Computed values

With GGA-PBEsol, we obtain for Na4Ag2BrCl5 (space group Cmmm) an atomic volume of 21.8 Å³ per atom. Calculations on In5Sn (space group Cmmm) with r²SCAN yield an atomic volume of 26.5 Å³ per atom. Calculations on SrCaZrPbO6 (space group R3) (under uniaxial strain of +0.8% in the [1-100] direction) with MACE-MPA-0 (machine-learned potential) yield an atomic volume of 14.7 Å³ per atom. Calculations on CaAuSb (space group P6_3mc) with GGA-PBEsol yield an atomic volume of 23.7 Å³ per atom. When CaAuSb (P63/mmc) is measured, the volume is 23.85 Å³/atom (diffraction). Calculations on RbH2I (space group Pmmn) with r²SCAN yield an atomic volume of 32.3 Å³ per atom. With GGA-PBEsol, we obtain for WSe2 (space group P4_2/mnm) an atomic volume of 20.9 Å³ per atom. When WSe2 (P63/mmc) is measured, the volume is 20.15 Å³/atom (diffraction). Calculations on ZrRuFeSn (space group F-43m) (+1.6% uniaxial strain along [110]) with MACE-MPA-0 (machine-learned potential) yield an atomic volume of 16.4 Å³ per atom. With r²SCAN+D3(BJ), we obtain for Bi4Te4SeS (space group P2/m) an atomic volume of 32.4 Å³ per atom. With r²SCAN, we obtain for BaPt3 (space group R-3m) (-1.5% uniaxial strain along [11-20]) an atomic volume of 24.4 Å³ per atom. With PET-OMAD-S (machine-learned potential), we obtain for Zr2Ta2SiGe (space group Imma) (+1% (001) biaxial strain) an atomic volume of 18.3 Å³ per atom. With rVV10, we obtain for trigonal Se (space group P3_121) (-1.5% (10-10) biaxial strain) an atomic volume of 26.5 Å³ per atom. In the lab, unstrained Se (P3121) shows a volume of 27.26 Å³/atom (diffraction). With HSE, we obtain for Cs4Na2AsP (space group P-6m2) (remark: doubtful: it relaxed to a cell whose proportions differ from the given one's by over 8%) an atomic volume of 42.5 Å³ per atom.